TiPtGeSi (No. 6) | GGA-PBEsol | DOS within ~0.4 eV of E_F 0.565 states/eV per atom
ruthenium arsenide Ru3As2 (No. 164) | PET-OMAD-S (machine-learned potential) | E_form 0.0 eV atom⁻¹
barium strontium sulfide BaSrS6 (No. 5), SL with (m, n) = (1, 1) | PET-MAD-S 1.6 (machine-learned potential) | E_form -1.3 eV atom⁻¹
NpAl2 (P6/mmm) | GGA-PBEsol | volume 18 Å³/atom
Fe-Co-Ga compound FeCo3Ga2 (No. 65) | GGA-PBEsol | magnetic moment 0.9 Bohr magnetons per atom
MnNiSeS (P-4m2), 4 + 4 superlattice | r2SCAN+rVV10 | reflectance at 589 nm 39.83 % | n(589 nm) 2.471 | 589 nm extinction coefficient 2.092 | n(193 nm) 1.675 | 193 nm extinction coefficient 1.431
MnFe2Ge (P4/mmm) | GGA-PBEsol | DOS within ~0.4 eV of E_F 0.805 states/eV per atom | DOS spin polarization near E_F -12.78 % | highest spin moment of any atom 2.280 μ_B | magnetocrystalline anisotropy energy (positive for an easy axis) -0.046 meV/atom | magnetocrystalline anisotropy energy density (positive for an easy axis) -0.641 MJ/m³ | local orbital moment on the most magnetic species 0.021 μ_B
Mn2Co4SiGe (No. 123), SL with (m, n) = (1, 1) | mBEEF | DOS within ~0.4 eV of E_F 0.313 states/eV per atom | DOS spin polarization near E_F 85.64 % | highest spin moment of any atom 3.302 μ_B
Mg-Ag-In-Hg compound Mg4Ag6InHg (No. 10), SL with (m, n) = (1, 1) | MACE-MPA-0 (machine-learned potential) | G_H 15.17 GPa | VRH-averaged elastic modulus E 42.05 GPa | Poisson's ratio (Voigt–Reuss–Hill average) 0.386 | polycrystalline longitudinal sound velocity 3.247 km/s | aggregate shear-wave velocity V_S 1.398 km/s | θ_D from the mean sound velocity 176.5 K
Mn-Fe-Co compound Mn3Fe3Co2 (No. 25), SL with (m, n) = (1, 1) | MEAM (force field) | θ_D from the mean sound velocity 378.7 K
magnesium hafnium niobium carbide MgHfNbC (No. 13), SL with (m, n) = (2, 2) | r²SCAN | calculated bandgap energy 0.0 eV
cubic CaZrO3 (No. 221) | MACE-MPA-0 (machine-learned potential) | volume 14 Å³/atom; vs measured: volume = 12.99 Å³/atom (diffraction)
yttrium gallium silicide YGaSi2 (No. 123) | SevenNet-0 (machine-learned potential) (remark: doubtful: it relaxed to a cell whose proportions differ from the given one's by over 8%) | c44 42.43 GPa | highest zone-center phonon frequency of the computed cell 239.3 cm⁻¹ | Poisson's ratio (Voigt–Reuss–Hill average) 0.400 | polycrystalline longitudinal sound velocity 4.940 km/s | aggregate shear-wave velocity V_S 2.015 km/s | θ_D from the mean sound velocity 256.5 K
cobalt aluminum germanide CoAlGe (No. 129) | PET-OMat-S (machine-learned potential) | bulk modulus 120 GPa
Al6BiSbTe4 (P4/mmm), 1 + 1 superlattice | r²SCAN | density 5.599 g/cm^3 | mean NN distance 2.888 Å | cell parameter a 4.113 Å | c-axis lattice parameter 17.59 Å | average bond length from Bi to its 6 closest atoms 2.911 Å | average bond length from Sb to its 6 closest atoms 2.880 Å
Hf-Ni-Cu-Ga compound Hf2Ni3CuGa2 (No. 156) | r2SCAN-L | DOS within ~0.4 eV of E_F 0.485 states/eV per atom